DFT results

* Ti₄ZnIn₃ (No. 123): r2SCAN meta-GGA magnetic moment per atom 0.00 μB/atom
* Sc₃IrO₆ (No. 148), Ptᵢ defect: r2SCAN, against HSE06's band edges donor depth below E_c 3.02 eV, acceptor ionization energy ΔE_A from the valence band edge 1.62 eV, deepest defect energy level (above the VBM or below the CBM, whichever is closer) 1.87 eV
* BiInS (No. 12): HSE06 hybrid DFT computed energy gap 0.96 eV
* Bi₂Ti₄O₁₁ (No. 12), Zn_Ti defect: the study of a defect (r2SCAN, against HSE06's band edges) defect formation energy for a midgap Fermi level, minimized over the allowed atomic chemical potentials 1.38 eV
* InB₃O₆ (No. 5), (111̄) facet: r2SCAN meta-GGA surface formation energy 0.81 J/m^2
* scheelite-type DyNbO₄, Cᵢ defect: the study of a defect (r2SCAN, against HSE06's band edges) defect formation energy for a midgap Fermi level, minimized over the allowed atomic chemical potentials 4.05 eV, formation energy of the interstitial with the Fermi level at midgap, referenced to the pure element 4.05 eV
* rocksalt MgO, start: r²SCAN: G0W0@r2SCAN lowest direct E_g^QP (G0W0 from r2SCAN) 8.12 eV, r2SCAN-based G0W0 direct–fundamental gap difference 0.00 eV [experimental value: band gap = 7.8 eV]
* SrIrO₃ (No. 63): r2SCAN meta-GGA rigidity modulus 84 GPa, elastic modulus 217 GPa
* Sr3Cu20Sb11 (F-43m): r2SCAN meta-GGA V/N 18.5 Å³/atom
* SbB3O6 (C2): HSE06 hybrid DFT computed energy gap 5.31 eV
* Sc₇Mg₅ (No. 8): r2SCAN meta-GGA incompressibility 49 GPa
* Ba₃O₂ (No. 109), (110) facet: r2SCAN meta-GGA surface formation energy 0.26 J/m^2
* CsBiTe2 (R-3m), (10-11) surface: r2SCAN+rVV10 surface formation energy 0.34 J/m^2
* CuZn₂InS₄ (No. 31), elements: metals: r2SCAN meta-GGA formation energy of the most stable exchange antisite pair 0.25 eV
* MgSnAsP (No. 24): HSE06 hybrid DFT computed minimum vertical gap between the valence and conduction bands 1.68 eV, computed band gap including spin-orbit coupling 1.62 eV, volumetric mass density 3.94 g/cm^3, decomposition energy (negative if stable) 4 meV per atom
* Sc₂(CN₂)₃ (No. 167): r2SCAN meta-GGA rigidity modulus 32 GPa, elastic modulus 85 GPa